First-principles data

At the r²SCAN level, CdHgTe2 (P3m1) (-1% uniaxial strain along [11-20]) shows an average lateral strain of 0.334 %.
At the DFT-LDA level, hexagonal MoSeTe (P-6m2) (+2.4% isotropic strain within the (0001) plane) shows an energy relative to the unstrained structure of 14.12 meV per atom and a mean in-plane stress (negative in compression) of 4.440 GPa.
According to GGA-PBEsol, rhombohedral Zr3Mo3GaSn (R3) (pressurized to 3 GPa) has a density of electronic states g(E) within roughly 0.2 eV on either side of the Fermi level of 1.100 states/eV per atom.
At the MACE-MPA-0 (machine-learned potential) level, tetragonal RbScTa2O6 (I-42m) shows a minimum optical phonon frequency ω_min at the Γ point (imaginary modes negative) of -193.2 cm-1.
At the r²SCAN level, orthorhombic FeCoNi2 (Pmmm) shows a density of electronic states g(E) within roughly 0.2 eV on either side of the Fermi level of 0.633 states/eV per atom, a mean magnitude of the group velocity on the Fermi surface of 3.936 10⁵ m/s, a spin polarization near the Fermi level of -58.15 % and a maximum local spin moment of 2.942 μ_B.
According to GGA-PBE, cubic Laves phase ZrFe2 has a V/N of 14.4 Å3/atom. When it is measured, the volume is 14.83 Å³/atom (diffraction).
According to HSE06@PBE, a sheet of Ga2SeS (remark: doubtful) has an EA of 3.78 eV.
According to SevenNet-0 (machine-learned potential), KAuS (Cmcm) (-0.8% uniaxial strain along [001]) (remark: doubtful: it relaxed to a cell whose proportions differ from the given one's by over 8%) has an energy relative to the unstrained structure of 0.043 meV per atom and a σ (uniaxial, tension positive) of -0.052 GPa.
According to PET-OMAD-S (machine-learned potential), trigonal HfZrCN (P3m1) has a V/N of 12.0 Å3/atom.
At the r²SCAN level, Ge3As4 (P31c) shows a V/N of 25.1 Å3/atom.
According to GFN1-xTB (tight binding), cubic ordered InAs0.75P0.25 (P-43m) (uniaxial strain ∥ [001]: +0.75%) has an energy relative to the unstrained structure of 0.137 meV per atom and a σ (uniaxial, tension positive) of 0.220 GPa.
According to DFT-LDA, trigonal Hf3V2Te10 (P-3m1) has a density of electronic states g(E) within roughly 0.4 eV on either side of the Fermi level of 0.576 states/eV per atom, a spin polarization near the Fermi level of 31.85 % and a maximum local spin moment of 1.123 μ_B.
At the DFT-LDA level, a sheet of gallium monoselenide (remark: without LO-TO splitting) shows a highest phonon wavenumber at q = 0 (without LO–TO splitting) of 313 cm-1.
At the PET-OMat-S (machine-learned potential) level, Al4P2AsSb (Pmm2) (-1% biaxial strain in the (010) plane) shows an energy relative to the unstrained structure of 2.040 meV per atom and a mean in-plane stress (negative in compression) of -1.419 GPa.
At the SCAN level, orthorhombic chromium(III) vanadate (Cmcm) (uniaxial strain ∥ [001]: -1.5%) shows a maximum local spin moment of 2.761 μ_B. Experiment gives unstrained CrVO4 (Cmcm) an ordered moment of 2.1 μB (powder, for Cr, 4.2 K, low-resolution neutron diffraction).
According to PET-OMAD-S (machine-learned potential), tetragonal LuInN2 (P4/mmm) has a C44 of 125.3 GPa.